Calculated properties

At the r²SCAN level, TaNb2W3C5 (Cm) shows a volume of 11.7 Å³ per atom.

At the GGA-PBE level, SbNbO4 (Cmmm, no. 65) shows a volume of 14.0 Å³ per atom. As measured, SbNbO4 (Pna21) has a volume of 13.47 Å³/atom (diffraction).

At the MACE-MPA-0 (machine-learned potential) level, MgCdCuO3 (P3m1) shows a volume of 13.5 Å³ per atom.

At the PET-OMat-S (machine-learned potential) level, epsilon-cobalt monosilicide shows a volume of 10.9 Å³ per atom.